First-principles data

1. hexagonal TiB₂: r2SCAN meta-GGA electrical resistivity at 300 K 6.9 μΩ cm; vs lab value: resistivity 6.4 μΩ cm (single crystal, 298 K)
2. B1 NaF: revPBE volume 13.7 Å³/atom; vs lab value: volume 12.49 Å³/atom (341 K, diffraction)
3. Lu₃PbC (Pm-3m), on the lattice of Sc3PbC: DFT (PBEsol) density of states within about 0.2 eV of the Fermi energy 0.335 states/eV per atom
4. CsAu (Pm-3m), at 4.5 GPa: PBE0 calculated bandgap energy 1.46 eV; vs lab value: CsAu (CsCl type, Pm-3m) at ambient pressure: optical gap 2.6 eV (298 K)
5. AlB2-type ZrB₂, -0.5% biaxial strain in the (10-10) plane: DFT (PBE) calculated bandgap energy 0.00 eV
6. rock-salt TaC (Fm-3m): DFT (PBE) density of states within about 0.2 eV of the Fermi energy 0.307 states/eV per atom, ⟨v_F⟩ 9.841 10⁵ m/s, ħω_p (directional average) 8.300 eV, ρ × λ (directional average) 6.957 10⁻¹⁶ Ω m²; vs lab value: plasma energy 7.9 eV (fit to optical phase data)
7. Mo3TiN4 (Pm-3m): vdW-DF-cx volume 9.8 Å³/atom
8. rock-salt MgSe (Fm-3m): DFT-LDA (remark: without LO-TO splitting) top zone-centre optical mode 197 cm^-1
9. LaAg (Pm-3m), on the lattice of LaZn: DFT (PBEsol) mean NN distance 3.194 Å, mean Ag-site bond distance (CN = 8) 3.194 Å
10. rock-salt RbCl, at 0.5 GPa: DFT (PBEsol) VRH shear modulus G 8.77 GPa, Hill-averaged Young's modulus 22.82 GPa, single-crystal elastic constant C11 45.26 GPa, single-crystal elastic constant C12 6.01 GPa, single-crystal elastic constant C44 4.76 GPa; vs lab value: RbCl (NaCl structure, Fm-3m) at ambient pressure: Young's modulus 19.73 GPa (polycrystal, 298 K, Voigt-Reuss-Hill average of single-crystal constants, from single-crystal elastic constants); RbCl (cubic, Fm-3m) at ambient pressure: shear modulus 7.5 GPa (293 K, polycrystal average from single-crystal data), C12 6.2 GPa (298 K); RbCl (rock salt, Fm-3m) at ambient pressure: C11 36.45 GPa (single crystal); RbCl (rocksalt, Fm-3m) at ambient pressure: C44 4.8 GPa
11. PbGaSnH (P3m1): MACE-MPA-0 (machine-learned potential) min. optical phonon freq. at Γ (imag. as negative) -45.03 cm^-1
12. Ba2NCl (R-3m): DFT-LDA volume 25.8 Å³/atom
13. cubic Mg₂Si: GW (G0W0@PBE) calculated bandgap energy 0.54 eV; vs lab value: band gap 0.77 eV (antifluorite, 0 K, indirect)
14. Cs4HF3 (Pm-3m): WC (remark: doubtful: it includes the strain energy of another functional's geometry) ΔE_mix vs. Fm-3m CsF and Fm-3m CsH 3.139 meV/atom
15. HfAu2In (Fm-3m): MS2 (remark: doubtful) ⟨v_F⟩ 8.244 10⁵ m/s
16. Tl2NaRhF6 (Fm-3m): DFT (PBEsol) (remark: doubtful) hole conductivity effective mass (directional harmonic mean) 7.816 mₑ
17. fluorite CdF₂: optB88-vdW VRH shear modulus G 25.58 GPa, Hill-averaged Young's modulus 70.59 GPa, single-crystal elastic constant C11 167.2 GPa, single-crystal elastic constant C12 63.05 GPa, single-crystal elastic constant C44 15.20 GPa; vs lab value: shear modulus 33 GPa, C11 184 GPa (fluorite, single crystal, 295 K), C12 66.74 GPa (fluorite, single crystal, 300 K, ultrasonic), C44 21.75 GPa
18. half-Heusler HfNiSi: DFT (PBE) calculated bandgap energy 0.69 eV
19. AlB₂N₂P (P3m1), -0.75% biaxial strain in the (0001) plane: PBE0 calculated minimum vertical band gap 3.181 eV
20. Y₃PbC (Pm-3m): DFT-LDA density of states within about 0.2 eV of the Fermi energy 0.425 states/eV per atom
21. NaLi₂Rh₃O₆ (C2/m): DFT (PBEsol) static relative permittivity 22.7
22. TiSi2C3 (I-4m2), -1% biaxial strain in the (001) plane: DFT (PBEsol) min. optical phonon freq. at Γ (imag. as negative) 203.8 cm^-1, mean phonon thermal conductivity κ_ph at a temperature of 300 K 97.23 W/m·K, in-plane (⊥ c) lattice thermal conductivity at room temperature 122.2 W/m·K, direction-averaged lattice contribution to the thermal conductivity at room temperature with every element isotopically pure 106.5 W/m·K
23. zinc-blende BeTe: PBEsol on HSE06 bands + SOC isotropically averaged electron mobility μ_e at room temperature 458.7 cm² V⁻¹ s⁻¹, μ_h (300 K, directional average) 623.1 cm² V⁻¹ s⁻¹; vs lab value: hole mobility 20 cm²/(V s) (zincblende, 298 K)
24. wurtzite GaN (P63mc): DFT (PBEsol) volume 11.4 Å³/atom; vs lab value: volume 11.52 Å³/atom (diffraction)
25. CsCl-type CsBr: DFT-LDA (remark: without LO-TO splitting) top zone-centre optical mode 82 cm^-1; vs lab value: highest zone-centre phonon 76.39 cm⁻¹ (measured phonon dispersion)
26. TaVN (P3m1), on the lattice of TaVC: DFT (PBEsol) e-ph resistivity at room temperature (I ∥ ab) 16.89 μΩ cm, phonon-limited electrical resistivity ρ_c at room temperature 14.35 μΩ cm, e-ph coupling constant 0.373, electron mean free path (EMFP) at room temperature 6.574 nm
27. TiWN (P3m1), on the lattice of TiWC: r2SCAN meta-GGA density of states within about 0.2 eV of the Fermi energy 0.449 states/eV per atom, ⟨v_F⟩ 5.247 10⁵ m/s, ħω_p (directional average) 5.447 eV, free-carrier plasma energy in the ab plane 5.279 eV, c-axis unscreened plasma energy 5.768 eV, ρ × λ (directional average) 9.776 10⁻¹⁶ Ω m²
28. SiTiN2 (P4/nmm): PET-MAD-S 1.6 (machine-learned potential) volume 8.8 Å³/atom
29. 3R-CuInO₂: DFT (PBE) (remark: doubtful: the gap is so narrow that the bands may be inverted) conduction-band effective mass 0.49 mₑ
30. hcp Hf, at 2 GPa: DFT (PBEsol) volume 21.3 Å³/atom; vs lab value: Hf (P63/mmc) at ambient pressure: volume 22.38 Å³/atom (diffraction)
31. TiCoBi (F-43m): r2SCAN meta-GGA volume 17.9 Å³/atom
32. CaZnSe2 (P3m1): rSCAN heat of formation -1.31 eV atom⁻¹